DFT results

r2SCAN meta-GGA predicts that a freestanding sheet of GeBi₂Te₄ has a softest optical mode frequency at q = 0 (negative if unstable) of 25.79 cm-1.
GGA-PBEsol predicts that NbZrN₂ (Imma, #74) has an atomic volume of 11.1 Å^3/atom.
GGA-PBEsol gives Ge₅SiN₈ (I4̄, #82) a static relative permittivity of 11.6.
revPBE predicts that Ga₂CuO₄ (Fd3̄m, #227) (remark: not the ground state; doubtful: it includes the strain energy of another functional's geometry) has an E_form of -1.29 eV per atom. In the lab, it shows a formation enthalpy of -1228 kJ/mol (298 K).
PBE+D3(BJ) gives ReHfS₂Se₂ (P3m1, #156) (lattice parameters set to MoReS₂Se₂ values) a D(E) averaged from about 0.4 eV below to about 0.4 eV above EF of 0.737 states/eV per atom.
GGA-PBE gives Sn₄Ge₂HfSiO₁₆ (Fmmm, #69) ([001]–[010] shear strain: +3.6%) an electron effective mass m* of 0.22 m_e.
MACE-MPA-0 (machine-learned potential) predicts that TaMnB2 (Amm2) (+1.5% biaxial strain in the (010) plane, other dimensions held) (remark: doubtful: it relaxed to a cell whose proportions differ from the given one's by over 8%) has a strain energy Es of 8.553 meV atom⁻¹ and an average in-plane stress (tensile positive) of 8.999 GPa.
GGA-PBEsol gives a freestanding sheet of FeScCl₆ (under an in-plane biaxial strain of +1%) a magnetic moment of 0.62 Bohr magnetons per atom.
PET-OMat-S (machine-learned potential) gives Ni₃PtGe₄ (Pm, #6) an E_form of -0.33 eV per atom.
HSE06@PBE predicts that trigonal GeSb₄Te₇ (remark: doubtful: the step to a band edge, which was taken from another method's bands, may not hold here) has a calculated energy band gap of 0.25 eV. Experimentally, GeSb4Te7 (amorphous) has an optical gap of 0.5 eV (film, optical transmission).
rSCAN gives ReMnAl2Pb2 (P-4m2) (remark: doubtful: it includes the strain energy of another functional's geometry) an E_form of 0.13 eV per atom.
GGA-PBEsol gives ZrSi₃C₂Ge₂ (R3m, #160) (pressurized to 16 GPa) an atomic volume of 13.3 Å^3/atom.
GGA-PBE gives VTiHfN₃ (C2/m, #12) a D(E) averaged from about 0.4 eV below to about 0.4 eV above EF of 0.508 states/eV per atom, a spin polarization P close to the Fermi level of 8.71 % and a relative energy E_rel (reference: Imm2 ordering) of 0.296 meV atom⁻¹.
GGA-PBE predicts that NiCo₂Fe₃ (P4/mmm, #123) (+0.5% equibiaxial strain in (100)) has a magnetic moment of 2.08 Bohr magnetons per atom.
PET-OMat-S (machine-learned potential) predicts that Bi₂MnSe₄ (C2/m, #12) (-1% equibiaxial strain in (001)) has an atomic volume of 27.3 Å^3/atom.
EAM (force field) gives AlCuTi₂ (P4/mmm, #123) (remark: doubtful: it relaxed to a cell whose proportions differ from the given one's by over 8%) an atomic volume of 16.1 Å^3/atom.
r2SCAN+rVV10 predicts that a freestanding sheet of W₃MoS₂Se₆ (under an in-plane biaxial strain of -1%) has a harmonic mean of the directional hole effective masses of 0.489 m_e, a strain energy Es of 3.303 meV atom⁻¹ and an average in-plane stress (tensile positive) of -1.705 N/m.
PET-OMat-S (machine-learned potential) gives Ge₂BiSb₃S₈ (C222, #21) an atomic volume of 23.8 Å^3/atom.
PBE0@PBE gives a freestanding sheet of InSe an ionisation energy of 6.81 eV.
GGA-PBEsol gives Pt₂Sr₃O₇ (C2/m, #12) a D(E) averaged from about 0.4 eV below to about 0.4 eV above EF of 0.227 states/eV per atom.
DFT-LDA predicts that Mn4HgPb (P-6m2) (+1.2% biaxial strain in the (10-10) plane) has a calculated energy band gap of 0.00 eV.
GGA-PBEsol gives CuAu-ordered Ga2AsSb (P-4m2) an atomic volume of 25.6 Å^3/atom.
rVV10 gives 2H-MoTe2 (P63/mmc) (+3.6% uniaxial strain along [1-100], other dimensions held) (remark: without LO-TO splitting) a highest-frequency Γ mode without LO–TO splitting of 268 cm-1. In experiments on unstrained MoTe2 (P63/mmc), the highest zone-centre phonon is 290 cm⁻¹ (micro-Raman).
GGA-PBE gives Hg₅CdTe₆ (C2, #5) (+1% equibiaxial strain in (001)) an electron effective mass m* of 0.38 m_e.